First-principles data

compound, symmetry, system, method, calculated band gap [eV], experiment
monoclinic PbBeSSe, Cm, -, HSE06 hybrid DFT, 1.23, -
H4MnAs3NS6, R3, -, r²SCAN0, 3.92, band gap = 2.08 eV (optical absorption edge)
monoclinic C₁₀H₈BrAs₃O₂, P2₁/m, -, r²SCAN+rVV10, 1.70, -
rhombohedral Co₂PtCu₂, R3̄m, using the Co₂NiCu₂ cell parameters, DFT (PBEsol), 0.00, -
rhombohedral Cs₃K₂AuBi₂, R3̄m, sheared by +5.4% between the [0001] and [112̄0] axes, DFT (PBEsol), 0.55, -
rhombohedral Si₃W₂C₂N₃, R3m, at p = 16 GPa, r2SCAN meta-GGA, 0.00, -
C20H12F2N4O4, C2/c, -, RS-DDH, 3.67, -
monoclinic V₂FeCo₃, C2, +1.5% (001) biaxial strain, DFT (PBEsol), 0.00, -
rhombohedral Mn₂V₃AlS₈, R3̄m, -, HISS, 2.17, -
monoclinic K₂Na₂CuPdS₄, Cm, -, HSE06 hybrid DFT, 0.00, -
orthorhombic ordered ZrS₁.₅Se₀.₅, Fmm2, at p = 8 GPa, HSE06+D3(BJ), 0.00, -
monoclinic ordered Mg₀.₅Hg₀.₂₅Zn₀.₂₅Se₀.₂₅Te₀.₇₅, Pm, -, HSE06 hybrid DFT, 1.70, -
tetragonal Cr₂B, -, -1% strain applied along the [001] axis, HSE06 hybrid DFT, 0.00, "unstrained Cr2B (tetragonal, I4/mcm): band gap = 0 eV (metallic, no gap)"
wurtzite-stannite Cu₂ZnSiSe₄, -, -, HSE06 hybrid DFT, 1.72, "band gap = 2.2 eV (orthorhombic, wurtzite-derived)"
tetragonal LaCu₂Ga₂, P4/nmm, -, HSE06 hybrid DFT, 0.00, -
NaSrHfNbO6, F-43m, +2% biaxial strain in the (001) plane, PBE0@PBE, 4.99, -
Mg2Zn2CdSe4Te, Cm, R3m order with 20% unlike pairs, r2SCAN meta-GGA, 1.11, -
cubic ordered Sn₀.₅Ge₀.₅Se, Fd3̄m, -, DFT (PBEsol), 0.00, -
triclinic C₁₀H₆Te₂, P1̄, at p = 0.5 GPa, HSE06+D3, 2.68, -
Zn2Ga2N2SO, Pm, -, r2SCAN meta-GGA, 0.72, -
Mg2GaVO6, R3, -, WC, 1.99, -
triclinic ordered Zn₀.₄Cd₀.₆Se₀.₁S₀.₁Te₀.₈, P1, +0.5% (001) biaxial strain, sX-LDA, 1.32, -
monoclinic C₄H₄N₆S₂, C2/c, at p = 2 GPa, r²SCAN+rVV10, 3.73, -
monoclinic ordered In₀.₈Al₀.₂P₀.₂As₀.₈, Cm, +2% (001) biaxial strain, r2SCAN meta-GGA, 0.53, -